Calculated properties

Q: What does HISS give for rhombohedral Mg2Pb3 (R-3m) (remark: without LO-TO splitting)?
A: The highest zone-center phonon is 218 cm-1.

In experiments on Bi2Se3 (R-3m), the highest zone-centre phonon is 173 cm⁻¹ (Raman).
Task: estimate the r²SCAN+D4 result for Bi2Se3 (R-3c) (remark: without LO-TO splitting).
Answer: highest zone-center phonon 177 cm-1

Task: estimate the r2SCAN result for cubic RbTaF3 (Pm-3m) (biaxially strained by -2.25% in the (001) plane) (remark: without LO-TO splitting).
Answer: highest zone-center phonon 508 cm-1

Q: What does PET-OMat-S (machine-learned potential) give for rhombohedral Mg2Zn3SSe4 (R3m) (remark: without LO-TO splitting)?
A: The highest zone-center phonon is 337 cm-1.

Task: estimate the HSEsol result for beta-MoB (Cmcm) (+3.6% biaxial strain in the (100) plane, other dimensions held) (remark: without LO-TO splitting).
Answer: highest zone-center phonon 611 cm-1

Q: What does r2SCAN give for rhombohedral Y2TeH4 (R-3m) (remark: without LO-TO splitting)?
A: The highest zone-center phonon is 1133 cm-1.

Task: estimate the PBEsol result for Mg2ZnN2 (I4/mmm) (-1% uniaxial strain along [100]) (remark: without LO-TO splitting).
Answer: highest zone-center phonon 719 cm-1

Task: estimate the PBEsol result for tetragonal BaSr3Cl4I4 (I4mm) (in the BaSr3Cl4Br4 lattice) (remark: without LO-TO splitting).
Answer: highest zone-center phonon 199 cm-1

Task: estimate the PBEsol result for hexagonal Rb2Ga2SiGe (P-6m2) (biaxially strained by +3% in the (0001) plane) (remark: without LO-TO splitting).
Answer: highest zone-center phonon 301 cm-1

Task: estimate the PBEsol result for chalcopyrite-type zinc tin antimonide (remark: without LO-TO splitting).
Answer: highest zone-center phonon 201 cm-1

Q: What does PBEsol give for orthorhombic HfZr2Rh6Ga3 (Immm) (remark: without LO-TO splitting)?
A: The highest zone-center phonon is 226 cm-1.

Q: What does PBEsol give for cubic MgRuPdIn (F-43m) (remark: without LO-TO splitting)?
A: The highest zone-center phonon is 279 cm-1.

Q: What does HSE06 give for tetragonal Cu2HgSiSe4 (I-42m) (biaxially strained by -1.5% in the (001) plane) (remark: without LO-TO splitting)?
A: The highest zone-center phonon is 431 cm-1.

Task: estimate the PBEsol result for tetragonal KCoO2 (P4/nmm) (+2% equibiaxial strain in (001), other strain components zero) (remark: not the ground state; without LO-TO splitting).
Answer: highest zone-center phonon 747 cm-1

Q: What does PET-OMat-S (machine-learned potential) give for Pb4STe3 (C2/m) (remark: without LO-TO splitting)?
A: The highest zone-center phonon is 148 cm-1.

Task: estimate the SevenNet-l3i5 (machine-learned potential) result for BaRuF6 (R-3m) (remark: without LO-TO splitting).
Answer: highest zone-center phonon 569 cm-1

Task: estimate the PBEsol result for tetragonal MgCu2Ga (P4/mmm) (remark: without LO-TO splitting).
Answer: highest zone-center phonon 302 cm-1

Q: What does PET-OMAD-S (machine-learned potential) give for Ag2CuSbTe4 (I-42m) (remark: without LO-TO splitting)?
A: The highest zone-center phonon is 177 cm-1.

Task: estimate the PBEsol result for rhombohedral ordered InAs0.4Sb0.6 (R3m) (+1.5% equibiaxial strain in (11-20), other strain components zero) (remark: without LO-TO splitting).
Answer: highest zone-center phonon 197 cm-1

Experimentally, unstrained CuGeO3 (Pmma) has a highest zone-centre phonon of 879 cm⁻¹ (Raman scattering).
Task: estimate the MACE-MPA-0+D3(BJ) (machine-learned potential) result for orthorhombic copper germanate (biaxially strained by +1% in the (001) plane) (remark: not the ground state; without LO-TO splitting).
Answer: highest zone-center phonon 709 cm-1

Task: estimate the MACE-MPA-0 (machine-learned potential) result for B2 CoAl (Pm-3m) (remark: without LO-TO splitting).
Answer: highest zone-center phonon 289 cm-1

Q: What does r2SCAN give for monoclinic Mg2Sn2Se3Te (Cm) (remark: without LO-TO splitting)?
A: The highest zone-center phonon is 238 cm-1.

Task: estimate the optB88-vdW result for tetragonal Cd2AsI (I-42d) (remark: without LO-TO splitting).
Answer: highest zone-center phonon 240 cm-1

Task: estimate the r2SCAN result for cubic NbNi2In (Fm-3m) (remark: without LO-TO splitting).
Answer: highest zone-center phonon 195 cm-1

Task: estimate the r2SCAN result for RbBrF2 (P63/mmc) (+1.5% shear strain between [0001] and [1-100]) (remark: without LO-TO splitting).
Answer: highest zone-center phonon 503 cm-1

Measurements on unstrained PbO2 (P42/mnm) find a highest zone-centre phonon of 653 cm⁻¹ (Raman).
Task: estimate the r2SCAN result for β-lead dioxide (P4_2/mnm) (+0.75% uniaxial strain parallel to [100]) (remark: without LO-TO splitting).
Answer: highest zone-center phonon 638 cm-1

Task: estimate the PET-OMat-S (machine-learned potential) result for MAX-phase V2GaC (+2.4% uniaxial strain parallel to [11-20]) (remark: without LO-TO splitting).
Answer: highest zone-center phonon 680 cm-1

Task: estimate the MACE-MPA-0 (machine-learned potential) result for rhombohedral NaCu4P3 (R-3m) (remark: without LO-TO splitting).
Answer: highest zone-center phonon 298 cm-1

Q: What does HSE06+D3(BJ) give for orthorhombic C4N6 (Cmce) (remark: without LO-TO splitting)?
A: The highest zone-center phonon is 2400 cm-1.

Task: estimate the PBEsol result for tetragonal Mg2ZnCdO4 (I-4) (remark: without LO-TO splitting).
Answer: highest zone-center phonon 542 cm-1

Q: What does HSE06 give for cubic Ba2IrNiO6 (Fm-3m) (+3% equibiaxial strain in (001), other strain components zero) (remark: without LO-TO splitting)?
A: The highest zone-center phonon is 722 cm-1.

Task: estimate the PET-OMat-S (machine-learned potential) result for GaBiS2 (P2/c) (remark: without LO-TO splitting).
Answer: highest zone-center phonon 337 cm-1